palladium diantimonide (Pnnm), uniaxially strained by +2.4% along [010] by optB86b-vdW => atomic volume 24.2 Å3/atom; vs observed: unstrained PdSb2 (Pa-3): volume = 22.45 Å³/atom (diffraction)
CuSi2P3 (Imm2) by r²SCAN => E_form -0.27 eV atom⁻¹
SnCGeSi5 (Pmm2), +4.5% shear, axes [001] and [010] by GFN1-xTB (tight binding) => lowest zone-center optical phonon frequency (negative if imaginary) 52.72 1/cm
CuNi4Al5 (P4/mmm) by PET-OMat-S (machine-learned potential) => lowest zone-center optical phonon frequency (negative if imaginary) 92.11 1/cm